| compound | symmetry | case | theory | computed Eg^dir [eV] | experiment |
|---|---|---|---|---|---|
| SnHfS₂Se₂ | P3m1, trigonal | under biaxial strain of +1% in the (0001) plane | HSE06@PBE | 1.624 | - |
| Al₃Ga₂InN₆ | P3m1, trigonal | -2.4% (112̄0) biaxial strain, out-of-plane dimension fixed | HSE06@PBE | 2.372 | - |
| AlB₅N₆ | P31m, trigonal | - | optB88-vdW | 5.386 | - |
| Al₂GaN₃ | P3m1, trigonal | under biaxial strain of -0.5% in the (0001) plane | HSE06@PBE | 4.106 | Al2GaN3 (alloy, P63mc): band gap 4.87 eV (film, optical transmittance and reflectance) |
| Ge₂Si | P3m1, trigonal | - | GW (G0W0@PBE) | 1.387 | - |
| β-lithium phosphate | - | - | HSE06 | 8.056 | Li3PO4 (γ, Pnma): band gap 8.0 eV (single crystal) |
| TiZrPbCaO₆ | Pmm2, orthorhombic | - | PBEsol | 3.004 | - |
| ScGaO₃ | C2/m, monoclinic | in the GaAlO₃ lattice | PBEsol | 3.882 | - |